Calculated properties

According to r2SCANh, scandium(III) selenide [P-3m1] has a computed band gap of 2.0 eV. In experiments on Sc2Se3 (Fddd), the band gap is 2.13 eV.
At the AM05 level, ScGaAu2O6 [P2/m] shows a computed band gap of 1.0 eV.
According to DFT-PBEsol, MgPb3Sn2Se6 [P3m1] has a computed band gap of 0.0 eV.
At the HSE06+D3(BJ) level, HfSn4S6Se4 [P3m1] (biaxial ε∥ = +1.5%, (0001) plane) shows a computed band gap of 1.2 eV.
At the DFT-PBEsol level, akimotoite (magnesium metasilicate) [R-3] (uniaxial ε_[0001] = +4.5%, ε⊥ = 0) shows a computed band gap of 5.5 eV. In experiments on unstrained MgSiO3 (enstatite, Pbca), the band gap is 8.8 eV (300 K, normal-incidence specular reflectance).
At the PBE0 level, InSbO3 [R3m] shows a computed band gap of 4.9 eV.
According to optPBE-vdW, BaPdP2 [Cmcm] has a computed band gap of 0.0 eV.
According to PBEsol0+SOC, gallium phosphide [P42/mnm] has a computed band gap of 2.4 eV. In experiments on GaP (F-43m), the band gap is 2.26 eV (300 K).
At the DFT-r2SCAN level, Sn5Pb3Si2 [Cm] shows a computed band gap of 0.0 eV.
According to DFT-HSE06, In7Sn2 [P-31m] (+1.6% equibiaxial strain in (11-20), other strain components zero) has a computed band gap of 0.0 eV.
At the DFT-r2SCAN level, Na3H2F [I4/mmm] shows a computed band gap of 4.5 eV.
At the DFT-r2SCAN level, InGa2P2Bi [Cm] shows a computed band gap of 0.0 eV.
At the HSE06+D3(BJ) level, indium monosulfide [R-3m] (biaxial ε∥ = -1%, (0001) plane) shows a computed band gap of 1.8 eV. Measurements on unstrained InS (orthorhombic, Pnnm) find a band gap of 2.07 eV (4.2 K).
At the RS-DDH level, ordered InSe0.75S0.25 [R3m] (under uniaxial strain of +0.5% in the [11-20] direction) shows a computed band gap of 1.3 eV.
According to DFT-HSE06, MgCdSi2P4 [I-4] (+2.4% biaxial strain in the (001) plane) has a computed band gap of 1.9 eV.
At the DFT-HSE06 level, W3Se2Te4 [P-6m2] shows a computed band gap of 0.6 eV.
According to DFT-HSE06, CdSc2InN [P4/mmm] has a computed band gap of 0.0 eV.
According to DFT-HSE06, YbWF6 [Fm-3m] has a computed band gap of 0.0 eV.
At the optB86b-vdW level, CaCd2Zn2Te5 [R3m] (under uniaxial strain of +1.5% in the [0001] direction) shows a computed band gap of 0.6 eV.
At the DFT-HSE06 level, MgPtAs [F-43m] shows a computed band gap of 0.0 eV.
According to DFT-HSE06, Sc2O2Se [P-3m1] (in the unit cell of Sc2O2S) has a computed band gap of 2.4 eV.
According to DFT-HSE06, FeCu4S4 [I-42m] has a computed band gap of 0.0 eV.
According to HSEsol+SOC, NbRu3 [P63/mmc] has a computed band gap of 0.0 eV. Experiment gives NbRu3 (phase not stated) a band gap of 0 eV (a metal, no gap).
At the DD-RSH-CAM level, CsK2PO4 [I-42m] (P = 5 GPa) shows a computed band gap of 8.8 eV.
According to DFT-r2SCAN, InAu2Sb [R-3m] (under uniaxial strain of +2.4% in the [1-100] direction) has a computed band gap of 0.0 eV.
At the DFT-HSE06 level, Li2HgBr4 [I-42m] shows a computed band gap of 3.5 eV.
According to DFT-HSE06, BaScLiSSe2 [Cmcm] (biaxial ε∥ = -1%, (100) plane) has a computed band gap of 2.0 eV.
According to DFT-HSE06, ordered Rb2Se0.5Te0.5 [P4/mmm] has a computed band gap of 2.6 eV.
According to GW (G₀W₀@HSE06), cubic diamond (carbon) has a computed band gap of 5.9 eV. Experiment gives it a band gap of 5.5 eV (diamond, 298 K).
At the DFT-HSE06 level, Cr2MoVN4 [P3m1] (+1.6% biaxial strain in the (0001) plane) shows a computed band gap of 0.0 eV.
According to DFT-HSE06, Zr2Co2Ag [Immm] (-0.75% biaxial strain in the (001) plane) (remark: doubtful: it relaxed to a cell whose proportions differ from the given one's by over 8%) has a computed band gap of 0.0 eV.
According to DFT-r2SCAN, Hf2N2S [P-3m1] has a computed band gap of 1.2 eV.